Simulation summary

manganese titanium antimonide (MnTiSb<sub>2</sub>) (P-3m1); MACE-MPA-0 (machine-learned potential); elastic tensor component C<sub>44</sub> 74.03 GPa; Hill-averaged Poisson ratio 0.246; isotropic aggregate V<sub>P</sub> 3.965 km s⁻¹; aggregate shear-wave velocity V<sub>S</sub> 2.301 km s⁻¹; Debye temperature Θ<sub>D</sub> from the average sound velocity 275.2 K
TaWCo<sub>4</sub> intermetallic (P-6m2); EAM (force field); elastic tensor component C<sub>44</sub> 55.47 GPa; Hill-averaged Poisson ratio 0.350
HfZr<sub>3</sub>P<sub>4</sub>I<sub>4</sub> (P3m1); MACE-MPA-0+D3(BJ) (machine-learned potential); elastic tensor component C<sub>44</sub> 5.16 GPa; highest zone-center phonon frequency of the computed cell 299.7 1/cm; mixing energy relative to ZrPI and HfPI in the P3m1 structure -4.199 meV atom⁻¹; Hill-averaged Poisson ratio 0.249
LuSi2NbO8 (I-4m2); DFT-r2SCAN; elastic tensor component C<sub>44</sub> 102.2 GPa; Hill-averaged Poisson ratio 0.294; isotropic aggregate V<sub>P</sub> 7.914 km s⁻¹; aggregate shear-wave velocity V<sub>S</sub> 4.273 km s⁻¹; Debye temperature Θ<sub>D</sub> from the average sound velocity 641.5 K
tin zirconium titanium oxide (Sn<sub>2</sub>ZrTiO<sub>6</sub>) (R3m); MACE-MPA-0 (machine-learned potential); elastic tensor component C<sub>44</sub> 11.92 GPa; highest zone-center phonon frequency of the computed cell 728.7 1/cm; Hill-averaged Poisson ratio 0.404; isotropic aggregate V<sub>P</sub> 4.763 km s⁻¹; aggregate shear-wave velocity V<sub>S</sub> 1.915 km s⁻¹; Debye temperature Θ<sub>D</sub> from the average sound velocity 265.7 K
Al<sub>2</sub>AsSb (P3m1); DFT-PBE; elastic tensor component C<sub>44</sub> 26.45 GPa
MgCdSSe (P3m1); DFT-PBEsol; elastic tensor component C<sub>44</sub> 13.86 GPa; Hill-averaged Poisson ratio 0.364; isotropic aggregate V<sub>P</sub> 4.277 km s⁻¹; aggregate shear-wave velocity V<sub>S</sub> 1.975 km s⁻¹; Debye temperature Θ<sub>D</sub> from the average sound velocity 225.6 K
molybdenum chromium nitride (Mo<sub>3</sub>CrN<sub>4</sub>) (P-6m2); PET-OMat-S (machine-learned potential); elastic tensor component C<sub>44</sub> 187.5 GPa; Hill-averaged Poisson ratio 0.254; isotropic aggregate V<sub>P</sub> 8.185 km s⁻¹; aggregate shear-wave velocity V<sub>S</sub> 4.698 km s⁻¹; Debye temperature Θ<sub>D</sub> from the average sound velocity 730.6 K
GeC<sub>3</sub> (P-4m2); PET-OMat-S (machine-learned potential); elastic tensor component C<sub>44</sub> 228.3 GPa
yttrium aluminum indium nitride (Y<sub>3</sub>AlIn<sub>2</sub>N<sub>6</sub>) (P3m1); SevenNet-0 (machine-learned potential); elastic tensor component C<sub>44</sub> 34.80 GPa; highest zone-center phonon frequency of the computed cell 681.1 1/cm; mixing energy relative to YAlN<sub>2</sub> and YInN<sub>2</sub> in the P3m1 structure 10.81 meV atom⁻¹
rorisite (CaFCl); DFT-PBE; elastic tensor component C<sub>44</sub> 27.70 GPa; Hill-averaged Poisson ratio 0.292; isotropic aggregate V<sub>P</sub> 5.074 km s⁻¹; aggregate shear-wave velocity V<sub>S</sub> 2.750 km s⁻¹; Debye temperature Θ<sub>D</sub> from the average sound velocity 350.5 K
copper indium gallium oxide (Cu<sub>4</sub>InGa<sub>3</sub>O<sub>8</sub>) (P-3m1); SevenNet-0+D3(BJ) (machine-learned potential); elastic tensor component C<sub>44</sub> 12.88 GPa
Cs2CdS2O6 (R-3m); DFT-PBEsol; elastic tensor component C<sub>44</sub> 16.79 GPa; highest zone-center phonon frequency of the computed cell 913.5 1/cm; Hill-averaged Poisson ratio 0.273; isotropic aggregate V<sub>P</sub> 3.614 km s⁻¹; aggregate shear-wave velocity V<sub>S</sub> 2.019 km s⁻¹; Debye temperature Θ<sub>D</sub> from the average sound velocity 258.2 K
YSc2N3 (P4/mmm); MACE-MPA-0 (machine-learned potential); elastic tensor component C<sub>44</sub> 156.5 GPa; Hill-averaged Poisson ratio 0.188
In<sub>3</sub>GaTeSe<sub>3</sub> (P3m1); MACE-MPA-0+D3(BJ) (machine-learned potential); elastic tensor component C<sub>44</sub> 8.95 GPa
HfSiC2 (P3m1); PET-OMAD-S (machine-learned potential); elastic tensor component C<sub>44</sub> 22.49 GPa; Hill-averaged Poisson ratio 0.349
aluminium nitride (P-6m2); rev-vdW-DF2; elastic tensor component C<sub>44</sub> 35.87 GPa; Hill-averaged Poisson ratio 0.295 [measured: AlN (P63mc): Poisson's ratio 0.25 (ceramic, hot-pressed)]
cesium silver oxide (CsAgO) (I4/mmm); r2SCAN+rVV10; elastic tensor component C<sub>44</sub> 5.55 GPa; Hill-averaged Poisson ratio 0.336; isotropic aggregate V<sub>P</sub> 2.703 km s⁻¹; aggregate shear-wave velocity V<sub>S</sub> 1.342 km s⁻¹; Debye temperature Θ<sub>D</sub> from the average sound velocity 151.0 K
magnesium zinc oxide (Mg<sub>4</sub>ZnO<sub>5</sub>) (I4/m); rigid-ion Morse (force field); elastic tensor component C<sub>44</sub> 108.5 GPa; Hill-averaged Poisson ratio 0.251; isotropic aggregate V<sub>P</sub> 8.519 km s⁻¹; aggregate shear-wave velocity V<sub>S</sub> 4.915 km s⁻¹; Debye temperature Θ<sub>D</sub> from the average sound velocity 769.0 K
yttrium sesquioxide (R-3c); SevenNet-0 (machine-learned potential); elastic tensor component C<sub>44</sub> 62.33 GPa; Hill-averaged Poisson ratio 0.314; isotropic aggregate V<sub>P</sub> 6.564 km s⁻¹; aggregate shear-wave velocity V<sub>S</sub> 3.421 km s⁻¹; Debye temperature Θ<sub>D</sub> from the average sound velocity 462.5 K [measured: Y2O3 (Ia-3): longitudinal speed of sound 6.88 km/s (at room temperature, by a pulse-echo method, on a polycrystal), transverse speed of sound 3.67 km/s (polycrystal, 99.99% dense, ultrasonic pulse-echo), Debye temperature 460 K (approximate); Y2O3 (cubic, Ia-3): Poisson's ratio 0.3 (293 to 1273 K)]
HfMoN2 (P-6); PET-OMat-S (machine-learned potential); elastic tensor component C<sub>44</sub> 147.1 GPa; Hill-averaged Poisson ratio 0.289
barium bismuth antimonide (Ba<sub>4</sub>BiSb) (I4mm); SevenNet-0 (machine-learned potential); elastic tensor component C<sub>44</sub> 8.69 GPa
SnGe4Si (P3m1); DFT-PBEsol; elastic tensor component C<sub>44</sub> 37.18 GPa; Hill-averaged Poisson ratio 0.245; empirically predicted hardness H<sub>V</sub> 6.047 GPa; isotropic aggregate V<sub>P</sub> 4.876 km s⁻¹; aggregate shear-wave velocity V<sub>S</sub> 2.833 km s⁻¹; Debye temperature Θ<sub>D</sub> from the average sound velocity 323.3 K
GeSn<sub>2</sub>N<sub>4</sub> (I-42d); SevenNet-l3i5 (machine-learned potential); elastic tensor component C<sub>44</sub> 70.07 GPa; highest zone-center phonon frequency of the computed cell 685.5 1/cm; Hill-averaged Poisson ratio 0.299; empirically predicted hardness H<sub>V</sub> 9.630 GPa; isotropic aggregate V<sub>P</sub> 5.776 km s⁻¹; aggregate shear-wave velocity V<sub>S</sub> 3.092 km s⁻¹